LDA run on rocksalt titanium(IV) carbide (Fm-3m) finished: volume = 9.7 Å³/atom; vs measured: volume = 10.13 Å³/atom (diffraction)
LDA run on V2CN (P4/mmm) finished: volume = 8.5 Å³/atom
PET-OMat-S (machine-learned potential) run on CoCu2 (Fm-3m) finished: volume = 13.8 Å³/atom
SevenNet-0 (machine-learned potential) run on In4TeSeS2 (Fmm2) finished: volume = 29.9 Å³/atom
LDA run on TaV2W3 (Cmmm), -1.5% uniaxial strain along [100] finished: volume = 14.7 Å³/atom
revPBE+D3(BJ) run on InS (indium(II) sulfide) (C2/m), +0.5% biaxial strain in the (001) plane finished: volume = 22.5 Å³/atom; vs measured: unstrained InS (Pnnm): volume = 23.29 Å³/atom (diffraction)
LDA run on W4SeS7 (R3m), -0.5% biaxial strain in the (0001) plane finished: volume = 17.4 Å³/atom
r2SCAN run on IrCu2Al6 (P2/m), at 4 GPa finished: volume = 15.8 Å³/atom
MEAM (force field) run on MnCoNi6 (P4/mmm), -3% uniaxial strain along [110] finished: volume = 11.0 Å³/atom
r2SCAN run on Li2PdH4 (I4/mmm) finished: volume = 9.3 Å³/atom
SevenNet-l3i5 (machine-learned potential) run on InGa2PAs2 (P3m1) finished: volume = 24.6 Å³/atom
SevenNet-l3i5 (machine-learned potential) run on CdS (P63mc) finished: volume = 26.2 Å³/atom; vs measured: CdS (F-43m): volume = 24.81 Å³/atom (diffraction)